TaVSe5 (I4mm), at 3 GPa by DFT-LDA → electronic density of states near the Fermi level (within about 0.2 eV) 0.629 states/eV per atom
TiV2NbO8 (Pmmm), at 10 GPa by AM05+U → electronic density of states near the Fermi level (within about 0.4 eV) 0.199 states/eV per atom, near-EF spin polarization 73.85 %, maximum site-projected spin moment 1.356 μB
NaScTe2 (I4/mcm) by DFT (PBEsol) → volume 30 Å³/atom
TiNiSi (F-43m) by MACE-MPA-0 (machine-learned potential) → formation energy from the elements -0.7 eV atom⁻¹
InGaSeTe (R3m), -2% biaxial strain in the (0001) plane by DFT-LDA (remark: without LO-TO splitting) → highest phonon wavenumber at q = 0 (without LO–TO splitting) 262 cm-1
VS2 (Pa-3) by DFT (PBEsol) → volume 16 Å³/atom
WRu3O8 (P2/m) by DFT (PBEsol) (remark: doubtful: the average over energy may be far from the value at the Fermi level itself, and can even change the other way) → electronic density of states near the Fermi level (within about 0.4 eV) 0.641 states/eV per atom
rhombohedral Al4C3, -1.6% biaxial strain in the (0001) plane by DFT (PBE) → out-of-plane strain ε⊥ for the (0001) orientation 0.482 %
ordered GaP0.5As0.5 (P-4m2), +2.25% shear strain between [110] and [001] by MACE-MPA-0 (machine-learned potential) → E(ε) − E(0) 1.776 meV atom⁻¹, stress in shear 1.137 GPa
ordered Sn1.5Ge1.5N4 (R-3m) by DFT (PBE) (remark: doubtful: the gap is so narrow that the bands may be inverted) → harmonic mean of the directional hole effective masses 0.712 mₑ
Co2PtNi5 (P4/mmm) by DFT (PBEsol) → ρ 11.36 g/cm³, average distance from each atom to its closest neighbor 2.462 angstrom, lattice constant a 5.019 angstrom, unit cell dimension c 3.519 angstrom, avg. NN distance at the Co site (12 neighbors) 2.503 angstrom
Pt3Au (Pm-3m) by WC → electronic density of states near the Fermi level (within about 0.2 eV) 1.038 states/eV per atom, ⟨vF⟩ 4.069 10⁵ m/s
Ag2GaAlO4 (P-3m1) by DFT (PBEsol) → compression modulus 161 GPa
rock-salt AgCl (Fm-3m) by MACE-MPA-0 (machine-learned potential) → longitudinal wave speed cL in a polycrystal 3.028 km/s, shear sound speed (polycrystalline) 0.945 km/s, elastic Debye temperature θD 113.9 K [measured: longitudinal speed of sound = 3.132 km/s (rock salt, 293 K, Hill average of single-crystal constants, ultrasonic pulse), transverse speed of sound = 1.206 km/s (rock salt, 300 K, Hill average of single-crystal constants, ultrasonic pulse), Debye temperature = 183 K]
ordered Sn0.5Ge0.5 (Pmm2), -3% uniaxial strain along [010] by r2SCAN meta-GGA → electronic density of states near the Fermi level (within about 0.2 eV) 0.070 states/eV per atom
wurtzite GaAs (P63mc) by r2SCAN meta-GGA → elastic constant C33 175.0 GPa, elastic constant C44 37.03 GPa, Poisson's ratio νH in the Hill approximation 0.236, HV (empirical estimate) 7.032 GPa, longitudinal wave speed cL in a polycrystal 5.056 km/s, shear sound speed (polycrystalline) 2.970 km/s [measured: GaAs (F-43m): Poisson's ratio = 0.24, longitudinal speed of sound = 5.09 km/s (298 K), transverse speed of sound = 3.35 km/s (300 K); GaAs (cubic, F-43m): Knoop hardness = 750 kgf/mm² (298 K)]
4H-Ag (P63/mmc) by rev-vdW-DF2 → volume 18 Å³/atom [measured: volume = 18.04 Å³/atom (diffraction)]
Sn3GeSi2N8 (Pm), at 6 GPa by r2SCAN meta-GGA (remark: doubtful: the cell may not be fully relaxed) → volume 13 Å³/atom
Mn5Pt2Pd3 (P2/m), +3.6% biaxial strain in the (010) plane by r2SCAN meta-GGA → electronic density of states near the Fermi level (within about 0.2 eV) 0.316 states/eV per atom, near-EF spin polarization -16.67 %, maximum site-projected spin moment 4.183 μB
NaCuH2O2 (Pccm) by r2SCAN meta-GGA (remark: doubtful: it relaxed to a cell whose proportions differ from the given one's by over 8%) → volume 9 Å³/atom
K2TaVO6 (Fm-3m) by DFT (PBEsol) → formation energy from the elements -2.5 eV atom⁻¹
ordered Sn0.25Si0.75O2 (P3) by SevenNet-l3i5 (machine-learned potential) → formation energy from the elements -2.4 eV atom⁻¹
PtSiCSn (R3m), at 16 GPa by r2SCAN+rVV10 → lowest optical phonon frequency at Γ (imaginary shown as negative) 97.04 cm-1
Cs2SnBr6 (Fm-3m), on the lattice of Cs2SnI6 by rVV10 (remark: without LO-TO splitting) → highest phonon wavenumber at q = 0 (without LO–TO splitting) 181 cm-1
Y2HfSiO7 (Cm) by MACE-MPA-0 (machine-learned potential) → compression modulus 106 GPa
MgZnO2 (P-4m2), +2.4% biaxial strain in the (001) plane, other dimensions held by GW (G0W0 from PBE) → calculated band gap 3.3 eV [measured: Mg0.5Zn0.5O (alloy): band gap = 4.5 eV (film)]
AgGaSeS (I212121), -1% biaxial strain in the (001) plane by DFT (PBEsol) → volume 23 Å³/atom
ordered Sn0.25Ge0.75 (P-6m2), -1% biaxial strain in the (0001) plane by DFT (PBEsol) → volume 25 Å³/atom
CuGeO2 (P4/nmm) by DFT-LDA (remark: without LO-TO splitting) → highest phonon wavenumber at q = 0 (without LO–TO splitting) 660 cm-1
Cd2ZnSe3 (I-4m2), -2% biaxial strain in the (001) plane by PBE0@PBE → calculated band gap 2.1 eV [measured: unstrained Cd2ZnSe3 (alloy, P63mc): band gap = 1.99 eV (295 K, photoluminescence)]
In6PAs5 (P3m1), +1.2% biaxial strain in the (0001) plane by PET-OMAD-S (machine-learned potential) → volume 28 Å³/atom
PtPdNi2Ge4 (Pm), +4.5% shear strain between [100] and [010] by DFT-LDA → average distance from each atom to its closest neighbor 2.357 angstrom, minimum first-shell coordination distance d_min of Ge 2.303 angstrom, longest Ge bond length in the first coordination shell 2.808 angstrom